formula & symmetry & system & functional & remark & result & expt. \\
\hline
rhombohedral ScInO₃ & No. 161 & biaxial ε∥ = -1%, (0001) plane & GGA-PBEsol & - & calculated minimum direct band gap 2.898 eV & - \\
trigonal MoSbS₃ & No. 156 & - & rev-vdW-DF2 & - & volume per atom 21.0 Å³ per atom & - \\
hexagonal Ba₃CrN₃ & No. 176 & at 5 GPa & SevenNet-l3i5 (machine-learned potential) & - & volume per atom 21.4 Å³ per atom & - \\
monoclinic Ge₂Sb₂SeTe₄ & No. 8 & - & PET-OMat-S (machine-learned potential) & - & formation energy -0.10 eV/atom & - \\
CaWO3 & Pm-3m & - & MS2 & doubtful: it includes the strain energy of another functional's geometry & formation energy -2.25 eV/atom & - \\
KNi2Se2 & I4/mmm & -1% biaxial strain in the (001) plane & GGA-PBEsol & - & density of states within about 0.2 eV of the Fermi energy 1.107 states/eV per atom; strain-induced change in total energy 0.830 meV per atom; average in-plane stress (tensile positive) -0.679 GPa & - \\
W3Mo3B2P2 & Amm2 & +2% biaxial strain in the (001) plane & PET-MAD-S 1.6 (machine-learned potential) & - & strain-induced change in total energy 12.28 meV per atom; average in-plane stress (tensile positive) 7.641 GPa & - \\
B11 TiAg & No. 129 & - & revPBE & - & volume per atom 17.6 Å³ per atom & TiAg (P4/mmm): volume 17.17 Å³/atom (diffraction) \\
trigonal PbSi₄C₃Ge₂ & No. 156 & - & rev-vdW-DF2 & - & density 5.418 g cm⁻³; mean nearest-neighbour (NN) spacing 2.106 angstrom; cell length a 3.171 angstrom; length of lattice vector c 17.63 angstrom; mean first-shell distance ⟨R⟩ for the Pb site 2.434 angstrom & - \\
rhombohedral ordered ZnS₀.₆Se₀.₄ & No. 160 & at 3 GPa & GGA-PBE & - & electron effective mass m* 0.16 m_e & - \\
cubic molybdenum(VI) oxide & - & - & PET-OMat-S (machine-learned potential) & - & lowest optical phonon frequency at Γ (imaginary shown as negative) -319.0 cm⁻¹ & - \\
PbZnTe2 & P-6m2 & - & PET-MAD-S 1.6+D3(BJ) (machine-learned potential) & - & formation energy -0.26 eV/atom & - \\
O3-NaCrO2 & R-3m & - & GGA-PBEsol & not the ground state & cell length a 2.986 angstrom; length of lattice vector c 15.78 angstrom; density 4.375 g cm⁻³; mean nearest-neighbour (NN) spacing 2.093 angstrom; shortest Cr–neighbor distance in the first coordination shell 2.007 angstrom; d_max from Cr to its first coordination shell 2.007 angstrom & a = 2.968, c = 15.94 Å (α-NaFeO2 type) \\
orthorhombic perovskite SZO & No. 62 & - & PET-OMat-S+D3(BJ) (machine-learned potential) & - & volume per atom 13.9 Å³ per atom & volume 13.79 Å³/atom (diffraction) \\
monoclinic FeCoPt & No. 12 & biaxial ε∥ = +2%, (100) plane & LDA & - & net magnetic moment μ 1.52 μB/atom & - \\
rhombohedral YAlN₂ & No. 166 & - & GGA-PBE & doubtful: it includes the strain energy of another functional's geometry & formation energy -1.22 eV/atom & - \\
rhombohedral ordered InGa₀.₅Al₀.₅O₃ & No. 146 & - & GGA-PBE & - & formation energy -1.93 eV/atom & - \\
monoclinic TiSnS₂Se₂ & No. 10 & biaxial ε∥ = -3%, (100) plane & optB88-vdW & - & calculated bandgap energy 0.00 eV & - \\
tetragonal sodium octafluoroprotactinate(V) & No. 139 & - & GGA-PBEsol & - & volume per atom 13.5 Å³ per atom & volume 13.38 Å³/atom (100 K, diffraction) \\
orthorhombic TiVMn₂B₂ & No. 42 & - & SevenNet-l3i5 (machine-learned potential) & - & formation energy -0.52 eV/atom & - \\
tetragonal MnFePt₂ & No. 119 & - & GGA-PBE & not the ground state & volume per atom 14.5 Å³ per atom & - \\
rhombohedral manganese(III) sulfide & No. 167 & - & GGA-PBE & not the ground state & net magnetic moment μ 0.80 μB/atom & - \\
orthorhombic Fe₂CoPtNi₈ & No. 38 & - & GGA-PBEsol & - & formation energy -0.06 eV/atom & - \\
B6N5P & Cm & -1% biaxial strain in the (010) plane & r²SCAN+D3(BJ)-ATM & - & electron effective mass m* 0.43 m_e & - \\
RuNiAl2 & P4/mmm & +1% biaxial strain in the (001) plane & GGA-PBEsol & - & lowest optical phonon frequency at Γ (imaginary shown as negative) 161.3 cm⁻¹ & - \\
orthorhombic zirconium germanate & No. 65 & - & SevenNet-0 (machine-learned potential) & - & G_VRH 96.62 GPa; Young's modulus (Voigt–Reuss–Hill average) 248.9 GPa; Hill-averaged Poisson ratio 0.288; isotropic aggregate VP 7.694 km/s; polycrystalline transverse sound velocity 4.197 km/s; elastic-constant Debye temperature TD 617.5 K & - \\
InSe & Pnnm & on the lattice of InS & GGA-PBE & - & calculated minimum direct band gap 1.308 eV & unstrained InSe (rhombohedral, R3m): smallest direct gap 1.35 eV \\
trigonal ordered In₀.₇₅Al₀.₂₅N & No. 156 & - & GGA-PBE & - & G_VRH 60.15 GPa; Young's modulus (Voigt–Reuss–Hill average) 157.0 GPa; elastic stiffness c11 215.2 GPa; elastic stiffness c12 95.63 GPa; elastic stiffness c13 83.26 GPa & - \\
hexagonal lithium zinc antimonide & No. 186 & -2.4% [010] uniaxial strain & HSE06@PBE & - & calculated minimum direct band gap 1.205 eV & - \\
trigonal ZrTaC₂ & No. 156 & - & PW91 & - & calculated bandgap energy 0.00 eV & - \\
hexagonal Li₄InGe & No. 187 & - & GGA-PBE & - & density 3.447 g cm⁻³; mean nearest-neighbour (NN) spacing 2.648 angstrom; cell length a 4.618 angstrom; length of lattice vector c 5.613 angstrom; mean first-shell distance ⟨R⟩ for the Li site 2.939 angstrom & - \\
monoclinic ordered InTe₀.₂₅Se₀.₂₅S₀.₅ & No. 6 & biaxial ε∥ = -2.25%, (001) plane & MACE-MPA-0 (machine-learned potential) & doubtful: it relaxed to a cell whose proportions differ from the given one's by over 8% & volume per atom 27.8 Å³ per atom & - \\